DFT results

Q: What does rev-vdW-DF2 give for ε-InSe in P-6m2 (at p = 2 GPa) (remark: without LO-TO splitting)?
A: The ω_max(Γ) is 228 cm-1.
Experimentally, InSe (P-6m2) at ambient pressure has a highest zone-centre phonon of 226 cm⁻¹ (Raman scattering).

Task: estimate the r2SCAN result for orthorhombic NbZrTi2N4 (niobium zirconium titanium nitride) in Pmm2.
Answer: ρ_calc 6.680 g/cm³, average nearest-neighbor distance ⟨dNN⟩ 2.163 Å, lattice constant a 3.010 Å, unit-cell edge length b 5.311 Å, unit-cell parameter c 5.223 Å and mean distance d_avg of the 6 nearest atoms from the Nb site 2.205 Å

Task: estimate the MACE-MPA-0 (machine-learned potential) result for tetragonal PtSO4 in I-4.
Answer: average volume per atom 13.5 A^3/atom

Q: What does r2SCAN+D4 give for 6H-SiC in P63mc (+0.5% biaxial strain in the (10-10) plane)?
A: The average volume per atom is 10.3 A^3/atom.
Measurements on unstrained SiC (6-layer polytype, P63mc) find a volume of 10.36 Å³/atom (diffraction).

Q: What does SevenNet-l3i5 (machine-learned potential) give for tetragonal La2SbO2 in I4/mmm?
A: The average volume per atom is 23.2 A^3/atom.

Task: estimate the HSE06 result for tetragonal ScRu2GeP in I4mm.
Answer: formation energy from the elements -0.98 eV/atom

Q: What does MACE-MPA-0 (machine-learned potential) give for orthorhombic PbS2 (lead sulfide) in Pnnm?
A: The average volume per atom is 28.5 A^3/atom.

Task: estimate the mBJ result for orthorhombic Mg2Hg2TeSe3 in Fmm2.
Answer: directional harmonic mean hole mass ⟨1/mh*⟩⁻¹ 0.392 m_e

Task: estimate the LDA result for monoclinic In5Al2GaN8 (indium aluminum gallium nitride) in Cm (remark: doubtful: it includes the strain energy of another functional's geometry).
Answer: alloy formation enthalpy from the Cm parent compounds In5Al3N8 and In5Ga3N8 0.501 meV/atom

Task: estimate the LDA result for Ge2C3 in I-4m2 (on the lattice of Si2C3).
Answer: computed band gap Eg 0.78 eV

Task: estimate the OFR2 result for BaMgIn3 in I-4m2.
Answer: formation energy from the elements -0.46 eV/atom

Task: estimate the r2SCAN result for WTi3Si2Ge2 in Pmmm.
Answer: ρ_calc 7.262 g/cm³, average nearest-neighbor distance ⟨dNN⟩ 2.577 Å, lattice constant a 3.561 Å, unit-cell edge length b 4.528 Å, unit-cell parameter c 7.499 Å and mean distance d_avg of the 12 nearest atoms from the W site 2.805 Å

Q: What does r2SCAN give for trigonal LaZrNi2Ge2 (lanthanum zirconium nickel germanide) in P-3m1?
A: The DOS near EF (about ±0.2 eV) is 0.526 states/eV per atom.

Q: What does HSE06 give for Rb2Li2OBr2 in I4/mmm?
A: The computed direct gap Eg,dir is 3.366 eV.

Task: estimate the LDA result for orthorhombic Ba-Cu-In compound Ba2Cu2In in Immm.
Answer: DOS near EF (about ±0.2 eV) 0.685 states/eV per atom

Task: estimate the r2SCAN result for tetragonal LaCuAgGe2 (lanthanum copper silver germanide) in I-4m2.
Answer: ρ_calc 7.729 g/cm³, average nearest-neighbor distance ⟨dNN⟩ 2.679 Å, lattice constant a 4.300 Å, unit-cell parameter c 10.59 Å and mean distance d_avg of the 4 nearest atoms from the Ag site 2.567 Å